First-principles data

Within PBE0, anatase TiO2 [I41/amd] is found to have a volume of 11.3 Å3/atom. Experimentally, TiO2 (I41/amd) has a volume of 11.36 Å³/atom (diffraction).
Within PBE, sulvanite copper niobium sulfide [No. 215] is found to have a volume of 21.3 Å3/atom. As measured, it has a volume of 20.80 Å³/atom (294 K, diffraction).
olivine cadmium orthogermanate was studied in revPBE, where its volume equals 14.7 Å3/atom. Experiment gives it a volume of 13.54 Å³/atom (diffraction).
orthorhombic perovskite samarium scandate was studied in BLYP, where its volume equals 13.3 Å3/atom. Measurements on it find a volume of 12.70 Å³/atom (diffraction).
Within PBEsol, β-germanium nitride [No. 176] is found to have a volume of 12.4 Å3/atom.
Within revPBE+D3, pyrochlore ytterbium titanate is found to have a volume of 11.6 Å3/atom. In experiments on it, the volume is 11.48 Å³/atom (293 K, diffraction).
half-Heusler LuPtBi [F-43m] was studied in HSEsol, where its volume equals 23.5 Å3/atom.
Within PBE, CsBi4Te6 [C2/m] is found to have a volume of 38.7 Å3/atom. In the lab, it shows a volume of 36.49 Å³/atom (293 K, diffraction).
Within r²SCAN+rVV10, bismuth tungstate (Bi2WO6) [No. 29] is found to have a volume of 13.4 Å3/atom. When Bi2WO6 (Pca21) is measured, the volume is 13.53 Å³/atom (296 K, diffraction).
β-silver iodide was studied in vdW-DF2, where its volume equals 40.2 Å3/atom. Experiment gives AgI (P63mc) a volume of 34.03 Å³/atom (diffraction).
spinel manganese thiochromite [No. 227] was studied in vdW-DF3-opt2, where its volume equals 17.6 Å3/atom. In experiments on it, the volume is 18.45 Å³/atom (diffraction).
ilmenite sodium bismuthate was studied in LDA, where its volume equals 13.8 Å3/atom. When NaBiO3 (R-3) is measured, the volume is 14.31 Å³/atom (diffraction).
Within revTPSS, Tl2Hg3S4 [No. 15] is found to have a volume of 25.8 Å3/atom. Measurements on it find a volume of 25.07 Å³/atom (293 K, diffraction).
cubic perovskite barium titanate was studied in PBE, where its volume equals 13.0 Å3/atom. Experimentally, it has a volume of 12.89 Å³/atom (diffraction).
3R-zirconium dichloride was studied in SCAN, where its volume equals 22.1 Å3/atom. Measurements on it find a volume of 21.33 Å³/atom (diffraction).
Cs2Hg3I8 [No. 8] was studied in vdW-DF3-opt2, where its volume equals 44.0 Å3/atom. In the lab, it shows a volume of 45.23 Å³/atom (294 K, diffraction).
Na2SrGeS4 [No. 161] was studied in r²SCAN+D4, where its volume equals 23.1 Å3/atom. As measured, it has a volume of 23.15 Å³/atom (296 K, diffraction).
Within revPBE, CeRhIn5 [No. 123] is found to have a volume of 24.6 Å3/atom.
Within revPBE+D3, VAu2 [No. 63] is found to have a volume of 15.7 Å3/atom. In the lab, it shows a volume of 15.93 Å³/atom (diffraction).
Within r²SCAN, Si-wadeite (potassium tetrasilicate) is found to have a volume of 12.0 Å3/atom. Measurements on it find a volume of 12.00 Å³/atom (diffraction).
H-form phosphorus pentoxide was studied in PBE, where its volume equals 19.4 Å3/atom. When it is measured, the volume is 14.48 Å³/atom (diffraction).
Within PBE0, AuBe5-type ZrNi5 is found to have a volume of 12.4 Å3/atom.
Within vdW-DF2, thallium arsenic selenide (Tl3AsSe3) [No. 160] is found to have a volume of 34.7 Å3/atom. In experiments on it, the volume is 28.50 Å³/atom (diffraction).
Nd3Ga3Ge2O10S3 [No. 190] was studied in r²SCAN, where its volume equals 15.3 Å3/atom.